Calculated properties

| Formula | Space group | lab value | Functional | Remark | Result |
|---|---|---|---|---|---|
| NaHf4Ta5C8Sb2 | R-3m | - | DFT-r2SCAN | - | energy of formation -0.8 eV per atom |
| samarium pyrogermanate pyrochlore | - | - | DFT-HSE06 | 4f moments left out | net moment 0.0 μB per atom |
| monoclinic Ni17V12O48 | #12 | - | r2SCAN+U | - | bulk modulus 134 GPa |
| trigonal Sc3Hg4N2 (0001) surface | #164 | - | r2SCAN+rVV10 | - | work function 4.4 eV |
| FeRh2Pd | P4/mmm | - | DFT-r2SCAN | - | energy of formation -0.1 eV per atom |
| cubic K2Pb2O3 | #199 | volume 21.31 Å³/atom (diffraction) | DFT-r2SCAN | - | volume 22 Å³ per atom |
| monoclinic Zr(TeO3)2 | #14 | - | DFT-r2SCAN | - | electronic permittivity 4.38; lowest optical vibration at Γ 64 cm⁻¹; highest vibration at Γ, with the longitudinal shift 863 cm⁻¹ |
| cubic Cu3AsS4 | #215 | Cu3AsS4 (phase not stated): band gap 1.24 eV (298 K) | HSE06+D3 | - | computed band gap 0.1 eV |